* C12H8N2Se4 (P-1): LDA calculated direct band gap 0.583 eV
* Ag2GeSSe3Zn (Cm): r²SCAN calculated direct band gap 0.345 eV
* C2H5N3S3 (Cc): rVV10 calculated direct band gap 1.603 eV
* CsIrS2 (P6_3/mmc): HSE06 calculated direct band gap 2.383 eV, hole effective mass (harmonic mean over directions) 0.797 m₀, G_VRH 44.34 GPa, E_VRH 111.4 GPa, elastic stiffness coefficient c11 172.7 GPa, elastic stiffness coefficient c12 56.84 GPa
* Kr (P6_3/mmc), under 2 GPa: HSEsol calculated direct band gap 8.666 eV, hole effective mass (harmonic mean over directions) 1.537 m₀; vs experiment: Kr (Fm-3m) at ambient pressure: band gap 11.59 eV
* O6Pt2Sn (C2/m), shear strain of +1.5% between the [001] and [010] directions: HSE06+D3 calculated direct band gap 3.564 eV, energy relative to the unstrained structure 0.574 meV per atom, shear stress σ_s 0.944 GPa
* CH4N2Se (P21/c): HSE06+D3 calculated direct band gap 4.902 eV
* CaGeLi2Se4 (I-42m), cell parameters taken from Li2PbGeSe4: GW (G₀W₀@HSE06) calculated direct band gap 2.814 eV
* PS2 (C2): HSE06+D3 calculated direct band gap 3.240 eV
* α-SeSn (Pnma), uniaxial strain ∥ [001]: +1.5%, transverse dimensions constant: HSE06 calculated direct band gap 1.480 eV; vs experiment: unstrained SeSn (orthorhombic layered Pmcn, Pnma): smallest direct gap 1.05 eV (300 K, polarised white-light reflection/transmission)
* Mg4S7SeZn4 (P3m1): HSE06 calculated direct band gap 3.136 eV
* As4Ba3Cu2Mg2 (P-3m1), [11-20] axis strained uniaxially by +2%: PBEsol+D3 calculated direct band gap 0.317 eV